Calculated properties

GGA-PBE gives a sheet of Mo3ReS8 (+2% biaxial strain in its plane) a mean distance to the nearest neighbour of 2.414 Å, a height between the outermost atoms of 3.061 Å, a shortest distance from S to its first shell of neighbours of 2.399 Å and a longest distance from S to its first shell of neighbours of 2.443 Å.
GGA-PBE predicts that ScInN₂ (No. 166) ((0001) biaxial strain, ε = -1.2%) has an energy relative to the unstrained cell of 4.952 meV/atom and a mean in-plane stress, positive in tension of -5.244 GPa.
PBE+D3(BJ) predicts that Ga₃LuO₆ (No. 8) has an electron effective mass of 0.29 m_e.
GGA-PBE predicts that VNbC2 (P-6m2) (-1.5% biaxial strain in the (0001) plane) has a strain normal to the (0001) plane of 0.568 %.
revTPSS predicts that Y2ScGaN4 (R3m) (remark: doubtful: it includes the strain energy of another functional's geometry) has a formation energy of -1.4 eV/atom.
DFT-LDA predicts that Li2TaNbO6 (R-3) (-3.6% uniaxial strain along [0001], other dimensions held) has an electron effective mass of 0.61 m_e.
PET-OMat-S+D3(BJ) (machine-learned potential) predicts that ZnGaAlO₄ (No. 74) ((100) biaxial strain, ε = +3%) has a volume of 11 Å³/atom.
r²SCAN gives Sn4GeSi3 (Pmm2) (-1.2% biaxial strain in the (010) plane) a calculated band gap of 0.0 eV.
PBE+D3(BJ) predicts that YScCl6 (R3) has a volume of 27 Å³/atom.
HSE03 predicts that YScSi₂O₇ (No. 5) ((001) biaxial strain, ε = +3.6%) has a calculated smallest direct gap of 6.057 eV.
DFT-LDA gives selenium (No. 55) (remark: doubtful: it relaxed to a cell whose proportions differ from the given one's by over 8%) a volume of 22 Å³/atom. Experimentally, Se (P21/c) has a volume of 28.47 Å³/atom (173 K, diffraction).
DFT-LDA predicts that palladium thiophosphate (No. 164) (under uniaxial strain of +3% in the [11̄00] direction) has a hole mass (harmonic mean over directions) of 1.238 m_e.
r²SCAN predicts that RuIr (R-3m) (+1.2% shear strain between [0001] and [1-100]) has a density of states within about 0.2 eV of the Fermi level of 0.881 states/eV per atom, a mean Fermi velocity of 7.129 10⁵ m/s, an energy relative to the unstrained cell of 1.400 meV/atom and a shear stress of 2.660 GPa.
HSE06@PBE gives open-framework silicon (Si24) (under uniaxial strain of -1.2% in the [010] direction) a calculated band gap of 1.0 eV. Experimentally, unstrained Si (Si24, orthorhombic, Cmcm) has a band gap of 1.3 eV (direct, approximate value).
HSE06@PBE gives PbAl2ZrO6 (P4/mmm) a calculated band gap of 3.3 eV.
WC+SOC gives GaSe (P63/mmc) (+2% biaxial strain in the (11-20) plane) a density of states within about 0.2 eV of the Fermi level of 0.311 states/eV per atom.
GGA-PBEsol gives TaNb5N6 (Imm2) (-1% uniaxial strain along [001]) a volume of 11 Å³/atom.
r²SCAN gives ThOs2Ge2 (I4/mmm) a density of states within about 0.2 eV of the Fermi level of 0.489 states/eV per atom, a shear modulus (Hill average) of 83.55 GPa, a Young's modulus (Hill average) of 216.7 GPa, an elastic constant C11 of 277.4 GPa, an elastic constant C12 of 137.9 GPa and an elastic constant C13 of 123.4 GPa.
HSE06@PBE gives Al₃PAs₂ (No. 119) a calculated band gap of 2.1 eV.
GGA-PBE predicts that E-phase TiNiSi (under 3 GPa pressure) has a longest distance from Ti to its first shell of neighbours of 2.883 Å and a change in volume of -1.653 %.
r²SCAN predicts that KIn₂CP (No. 99) has a volume of 26 Å³/atom.
PET-OMAD-S (machine-learned potential) predicts that Ga₂PAs (No. 156) (lattice parameters set to In₂PAs values) (remark: without LO-TO splitting) has a highest zone-center phonon of 254 cm-1.
RPBE gives NbV₂MoO₆ (No. 146) (remark: doubtful) a largest spin moment on one atom of 1.361 μB.
SevenNet-0 (machine-learned potential) gives PbSi5C3Ge3 (Cm) (remark: without LO-TO splitting) a highest zone-center phonon of 768 cm-1.
WC predicts that TiNbSi₂ (No. 65) (ε_biax = +2.4% in the (001) plane, all other strains zero) has a density of states within about 0.2 eV of the Fermi level of 0.538 states/eV per atom.
GGA-PBEsol gives GeZr₂SnO₈ (No. 38) an electron effective mass of 0.30 m_e.
GGA-PBEsol predicts that tetragonal barium titanate (No. 99) has a lowest optical phonon at the zone centre (negative if imaginary) of -116.5 cm⁻¹, a mean electronic relative permittivity of 6.198 and a long-wavelength refractive index (mean over directions) of 2.490. Measurements on it find an electronic permittivity of 5.4 and a refractive index of 2.365 (at 546 nm).
GGA-PBEsol gives Ta₂WMo₂C₅ (No. 156) ((0001) biaxial strain, ε = +1%) a density of states within about 0.2 eV of the Fermi level of 0.414 states/eV per atom, an energy relative to the unstrained cell of 4.338 meV/atom and a mean in-plane stress, positive in tension of 7.252 GPa.
MACE-MPA-0 (machine-learned potential) gives In₂AlGaSb₂As₂ (No. 42) a bulk modulus of 50 GPa.
GGA-PBEsol gives Na₆GeS (No. 187) (under 4 GPa pressure) a density of states within about 0.2 eV of the Fermi level of 0.256 states/eV per atom.
PET-MAD-S 1.6 (machine-learned potential) predicts that PdIn (Pm-3m) (-1.5% uniaxial strain along [001]) has an energy relative to the unstrained cell of 0.367 meV/atom and a uniaxial stress, positive in tension of -0.446 GPa.
SevenNet-0 (machine-learned potential) predicts that Ga₄Al₂N₅Sb (No. 156) (remark: without LO-TO splitting) has a highest zone-center phonon of 726 cm-1.